* calcium tungsten oxide (Ca₃WO₆) in R3: r²SCAN+U volume 13 Å³ per atom [experiment: Ca3WO6 (P21/c): volume = 12.91 Å³/atom (diffraction)]
* TiV2B2N in Pmmn: r2SCAN meta-GGA volume 9 Å³ per atom
* lithium magnesium hafnium nitride (Li₅MgHf₁₈N₂₄) in P3̄m1: r2SCAN meta-GGA volume 11 Å³ per atom
* BeAlAsTe in R3m: r2SCAN meta-GGA volume 23 Å³ per atom
* lanthanum niobium tungsten oxide (La₄Nb₄W₅O₂₇) in Cmmm: r2SCAN meta-GGA volume 14 Å³ per atom
* Be3SiO5 in P-1: r2SCAN meta-GGA volume 9 Å³ per atom
* lanthanum thorium scandium antimonide (LaThSc₂Sb₄) in R3̄m: r2SCAN meta-GGA volume 30 Å³ per atom
* RbTe₂O₆ in C2/m: r2SCAN meta-GGA volume 15 Å³ per atom
* gallium selenide (GaSe₂) in Pnnm: vdW-DF-cx volume 25 Å³ per atom
* Lu₂SiPO₆N in Cm: HSE06 hybrid DFT volume 12 Å³ per atom
* platinum titanium oxide (Pt₂TiO₆) in P4₂/mnm: HSE06 hybrid DFT volume 11 Å³ per atom
* MnScAsO₆ in P312: r²SCAN+U volume 10 Å³ per atom